Simulation summary

## ordered Mg0.25Zn0.75Cl2 (space group P1, No. 1)
LAK results
remark: doubtful: it includes the strain energy of another functional's geometry
formation enthalpy: -1.7 eV/atom

## Ti2CN (space group R-3m, No. 166)
DFT (PBE) results
formation enthalpy: -1.4 eV/atom

## Ni2In3 (space group P-3m1)
MACE-MPA-0 (machine-learned potential) results
formation enthalpy: -0.2 eV/atom
expt.: formation enthalpy = -103.6 kJ/mol, or -0.2147 eV/atom (298.15 K, experimental value quoted from Schmid)

## BiSbSeTe2 (space group Pm, No. 6), atomically thin sheet, 1L
r2SCAN+D3(BJ) results
remark: doubtful: it includes the strain energy of another functional's geometry
formation enthalpy: -0.2 eV/atom